Calculated properties

Q: What does r2SCAN give for rhombohedral LaBiO₃ (R3c)?
A: The bulk/shear modulus ratio is 2.48, the longitudinal wave speed cL is 3.02 km/s, the transverse sound velocity is 1.55 km/s, the average acoustic velocity is 1.73 km/s, the TD is 200 K and the minimum lattice thermal conductivity κ_min is 0.51 W/mK.

Q: What does r2SCAN give for cubic ordered Sr₀.₅Ca₀.₅Sn₂ (F-43m)?
A: The 5s orbital population per Sn atom (occupied states) is 1.6, the band center ε_5s − EF of occupied Sn states is -6.93 eV, the 5p orbital population per Sn atom (occupied states) is 2.9 and the band center ε_5p − EF of occupied Sn states is -3.02 eV.

Q: What does r2SCAN give for tetragonal LiTaO₃ (lithium tantalate) (P4mm)?
A: The lithium electric field gradient (Vzz) is 0.199 ×10²¹ V/m², the electric field gradient asymmetry η at the lithium nucleus is 0.00, the size of the Li NMR quadrupolar coupling CQ is 0.192 MHz, the Li NQR frequency ν_NQR (highest line) is 0.096 MHz, the tantalum electric field gradient (Vzz) is -1.07 ×10²¹ V/m² and the electric field gradient asymmetry η at the tantalum nucleus is 0.00.

Task: estimate the r2SCAN result for orthorhombic LaAuAl₂ (Cmcm).
Answer: 3p orbital population per Al atom (occupied states) 2.2 and band center ε_3p − EF of occupied Al states -3.01 eV

Task: estimate the r2SCAN result for triclinic CuMg₂TeO₆ (P1).
Answer: elastic tensor component C24 40.9 GPa, elastic tensor component C25 -4.9 GPa, elastic tensor component C26 1.9 GPa, elastic tensor component C34 30.0 GPa, elastic tensor component C35 -12.7 GPa and elastic tensor component C36 3.6 GPa

Q: What does r2SCAN give for tetragonal V₆FeCo (P4/mmm)?
A: The CIELAB lightness L* is 84, the color coordinate a* is 1, the CIELAB b* (+ yellow, − blue) is 2 and the CIELAB chroma is 2.

Q: What does r2SCAN+U give for CoPtIrO6 (P-31c)?
A: The formation energy per atom is -0.85 eV atom⁻¹.

Q: What does r2SCAN give for monoclinic FrTl₄F₅ (C2/m)?
A: The closest Tl–F contact distance is 2.53 angstrom and the closest Fr–F contact distance is 3.04 angstrom.

Task: estimate the r2SCAN result for Sr4PtZn3 (Pmm2).
Answer: N(EF) 0.67 per eV per atom

Task: estimate the r2SCAN result for tetragonal VRh₆Ga (P4/mmm).
Answer: Bader partial charge averaged over V sites 1.32 e, Bader partial charge averaged over Rh sites -0.33 e and Bader partial charge averaged over Ga sites 0.65 e

Task: estimate the r2SCAN result for tetragonal Hf₂MnRh (P4/mmm).
Answer: bulk modulus 186 GPa

Q: What does r2SCAN give for tetragonal Sc₄PdCu₃ (P4/mmm)?
A: The real relative permittivity (n² − k²) at 633 nm is -3.6 and the absorptive part ε2 of the complex permittivity for 633 nm light is 6.8.

Q: What does r2SCAN give for tetragonal Ti₂MnPtC (P4/mmm)?
A: The unscreened plasma frequency is 3.32 eV, the Fermi velocity vF (rms) is 2.63 ×10⁵ m/s, the λ × ρ0 is 14.2 ×10⁻¹⁶ Ω m², the minimum unscreened plasma frequency is 1.66 eV, the largest intraband plasma frequency is 3.89 eV and the best-axis ρλ is 10.7 ×10⁻¹⁶ Ω m².

Q: What does r2SCAN give for recoil-free γ-ray resonance absorption by tin-119 in alpha-CoSn₃?
A: The average Mössbauer isomer shift (IS) referenced to CaSnO₃ or SnO₂ is 2.18 mm/s.

Task: estimate the r2SCAN shifted to the HSE06 gap result for tetragonal AgPbF₄ (I4/mcm).
Answer: calculated onset energy in excess of the band gap Eg 0.11 eV, direct absorption onset at α = 10 μm⁻¹ 2.40 eV, direct contribution to the absorption coefficient at 589 nm 0.00 per μm and ideal solar cell efficiency for a 0.5 μm thick absorber with direct absorption only 17.7 %

Q: What does r2SCAN+rVV10 give for monoclinic Mg₂BeBr₆ (C2/c)?
A: The me* (DOS) is 0.36 m₀, the effective DOS Nc (T = 300 K) is 5.4e+18 cm^-3, the energy separation to the next conduction band is 0.89 eV, the mh is 4.1 m₀, the m*_DOS,h is 5.1 m₀ and the hole effective density of states (Nv) at room temperature is 2.9e+20 cm^-3.

Experimentally, CdTe (zincblende, F-43m) has a pressure slope of the gap of 80 meV/GPa (direct gap) and a bulk modulus of 42.4 GPa.
Task: estimate the r2SCAN+rVV10 result for CdTe (P42/mnm).
Answer: ∂Eg/∂p 71.4 meV/GPa, calculated derivative of the band gap with respect to ln V -2.68 eV, calculated derivative of the smallest direct gap with respect to ln V -2.68 eV and bulk modulus −V(∂P/∂V) 37.6 GPa

Q: What does r2SCAN give for Y4Ga3Al (Pmm2)?
A: The d(log moment)/d(log volume) is -0.23 and the bulk modulus −V(∂P/∂V) is 70.0 GPa.

Task: estimate the r2SCAN result for tetragonal Sr₂Pd₄ZnSn₃ (P-4m2).
Answer: formation energy per atom -0.71 eV atom⁻¹

Task: estimate the r2SCAN result for orthorhombic Sr₂MnReN₄ (Pmmn).
Answer: maximum ρλ over the transport axes 198 ×10⁻¹⁶ Ω m²

Task: estimate the r2SCAN result for orthorhombic TiCoNiRh (Pmmm).
Answer: interband contribution to ε2 at 0.5 eV 30, interband contribution to ε2 at 0.75 eV 22, interband contribution to ε2 at 1 eV 23, interband contribution to ε2 at 1.25 eV 25, interband contribution to ε2 at 1.5 eV 35 and interband contribution to ε2 at 2 eV 50

Task: estimate the r2SCAN shifted to the HSE06 gap result for monoclinic BaMg₂F₈ (C2/m).
Answer: principal refractive index at 589 nm (36° from a) 1.44, index of refraction for b-polarized light (589 nm) 1.49 and refractive index n for 589 nm light polarised at 35° to the c axis 1.65

Q: What does r2SCAN+U+rVV10 give for monoclinic NaMn₃Br₈ (C2/m)?
A: The Mn 3d PDOS at EF (states/eV/Mn atom) is 0.43 and the Br 4p PDOS at EF (states/eV/Br atom) is 0.56.

Q: What does r2SCAN give for Ni3Bi2Se2 (R-3m)?
A: The interband contribution to ε2 at 0.5 eV is 16, the interband contribution to ε2 at 0.75 eV is 27, the interband contribution to ε2 at 1 eV is 29, the interband contribution to ε2 at 1.25 eV is 25, the interband contribution to ε2 at 1.5 eV is 24 and the interband contribution to ε2 at 2 eV is 26.

Q: What does r2SCAN+U give for triclinic V₂O₃F₃ (P1)?
A: The elastic tensor component C24 is 19.3 GPa, the elastic tensor component C25 is -3.1 GPa, the elastic tensor component C26 is 2.2 GPa, the elastic tensor component C34 is -5.8 GPa, the elastic tensor component C35 is -4.3 GPa and the elastic tensor component C36 is -3.7 GPa.

Task: estimate the r2SCAN+U shifted to the HSE06 gap result for orthorhombic CaMnO₃ (calcium manganite) (Imma).
Answer: calculated onset energy in excess of the band gap Eg 0.32 eV, direct absorption onset at α = 10 μm⁻¹ 2.75 eV, direct contribution to the absorption coefficient at 589 nm 0.00 per μm and ideal solar cell efficiency for a 0.5 μm thick absorber with direct absorption only 8.7 %

Task: estimate the r2SCAN result for YRh5Sb2 (Immm).
Answer: yttrium electric field gradient (Vzz) 5.87 ×10²¹ V/m², electric field gradient asymmetry η at the yttrium nucleus 0.39, antimony electric field gradient (Vzz) 11.8 ×10²¹ V/m², electric field gradient asymmetry η at the antimony nucleus 0.76, size of the Sb NMR quadrupolar coupling CQ 155 MHz and Sb NQR frequency ν_NQR (highest line) 42.5 MHz

Q: What does r2SCAN give for tetragonal SrAg₃Ge (P4/nmm)?
A: The bulk modulus is 63 GPa.

Q: What does r2SCAN give for Gd2FeCo2 (Immm)?
A: The maximum ρλ over the transport axes is 24.1 ×10⁻¹⁶ Ω m² and the transport spin polarisation is -25 %.

Measurements on SrAg (Pnma) find a volume of 31.59 Å³/atom (diffraction).
Q: What does r2SCAN give for orthorhombic SrAg (Pnma)?
A: The cell volume per atom is 31.6 Å³/atom.

Task: estimate the r2SCAN result for monoclinic Sc₆Pd₂S (P2₁/c).
Answer: closest Sc–S contact distance 2.50 angstrom and closest Sc–Pd contact distance 2.67 angstrom

In the lab, TlBr (Pm-3m) shows a band gap of 2.63 eV (single crystal, luminescence excitation spectra).
Q: What does r2SCAN with spin–orbit coupling give for CsCl-type TlBr (Pm-3m)?
A: The r2SCAN band gap with spin-orbit coupling is 1.46 eV.